| crystal | symmetry | system | method | remark | result | measured |
|---|---|---|---|---|---|---|
| Ge₈Sn₄SeSTe₁₀ | No. 8 | - | HISS | doubtful: the cells may differ in a second way, such as a distortion that only some of them made, so their differences needn't come from the stated change | harmonic mean of the directional hole effective masses 0.331 m_0 | - |
| Pd₂Ge | No. 139 | - | AM05 | - | average DOS within approximately ±0.4 eV of the Fermi level 0.360 states/eV per atom | - |
| NaYPO₄F | No. 12 | Ca on the Y site (Ca_Y), 1 out of 4 | r²SCAN | - | total magnetization of the cell 1 μB; maximum spin magnetic moment on a single atom 0.126 μB | - |
| MgYAl4 | P-3m1 | - | HSEsol | - | calculated bandgap 0.00 eV | - |
| Mg₉Si₅ | No. 176 | Al on the Mg site (Al_Mg) (11-fold site), 1 out of 18 | r²SCAN | - | substitution energy 1.02 eV | - |
| Sr3SiO | Imma | - | vdW-DF | - | V/N 27.0 Å3/atom | Sr3SiO (Pnma): volume 25.54 Å³/atom (diffraction) |
| Li₂RhO₂F | No. 164 | neutral vacancy on the Li sublattice (V_Li), 54-atom supercell | HISS | - | calculated maximum bandgap in the neighbourhood of the Fermi energy 3.813 eV; calculated HOMO-LUMO gap 0.501 eV; total magnetization of the cell 1 μB; maximum spin magnetic moment on a single atom 0.178 μB | - |
| Hf₃Fe₂In(101) surface | No. 123 | film thickness 11.7 Å | r2SCAN+rVV10 | - | surface energy 2.40 J m-2 | - |
| C15 Laves phase TaV₂ | - | Cd on the vanadium site (Cd_V), 1 out of 16 | r²SCAN | - | average DOS within approximately ±0.4 eV of the Fermi level 0.851 states/eV per atom | - |
| LiCa₄B₃N₆ | No. 229 | Sb on the Ca site (Sb_Ca), 12.5% Sb doping | DD-RSH-CAM | doubtful | calculated maximum bandgap in the neighbourhood of the Fermi energy 2.943 eV; total magnetization of the cell 0.500 μB; maximum spin magnetic moment on a single atom 0.165 μB | - |
| pyrite-type RuO₂ | - | Bi on the Ru site (Bi_Ru), 12.5% Bi doping | r2SCAN+rVV10 | - | average DOS within approximately ±0.4 eV of the Fermi level 0.564 states/eV per atom | - |
| Ga7AlSb8 | Pmm2 | - | RS-DDH+SOC | - | calculated maximum bandgap in the neighbourhood of the Fermi energy 0.341 eV; calculated HOMO-LUMO gap 0.341 eV | - |